First-principles data

PET-OMat-S (machine-learned potential) run on Rb-Au-Sn compound Rb₄Au₇Sn₂ in R3̄m finished: average volume per atom = 31.8 Å³/atom [experimental value: volume = 29.88 Å³/atom (diffraction)]
PBE+D3(BJ) run on GaIn₂SSe₂ in Cm finished: average volume per atom = 26.6 Å³/atom
SevenNet-l3i5 (machine-learned potential) run on GeO₄Sn in Cmmm finished: average volume per atom = 11.2 Å³/atom
PBE run on SnSi₃ (tin silicide) in P3m1 finished: average volume per atom = 24.0 Å³/atom
PBEsol run on LiZr2Sb3 in P-4m2 finished: average volume per atom = 22.2 Å³/atom
MACE-MPA-0 (machine-learned potential) run on BaSrTi₂O₆ (barium strontium titanium oxide) in P4/mmm finished: average volume per atom = 12.7 Å³/atom
PET-OMAD-S (machine-learned potential) run on NaLiS (sodium lithium sulfide) in F4̄3m finished: average volume per atom = 19.4 Å³/atom
PBE+D3(BJ) run on BiSbTe₃ in R3m finished: average volume per atom = 32.3 Å³/atom
PET-MAD-S 1.6 (machine-learned potential) run on HfO₄Si in I4₁/amd finished: average volume per atom = 10.8 Å³/atom [experimental value: volume = 10.73 Å³/atom (diffraction)]
PET-MAD-S 1.6 (machine-learned potential) run on Al5P3N2 in R3m finished: average volume per atom = 16.0 Å³/atom
PET-MAD-S 1.6 (machine-learned potential) run on khatyrkite (Al₂Cu) finished: average volume per atom = 14.5 Å³/atom [experimental value: volume = 14.96 Å³/atom (diffraction)]
SevenNet-0 (machine-learned potential) run on Cl₂LiNaO₈ in Amm2 finished: average volume per atom = 13.6 Å³/atom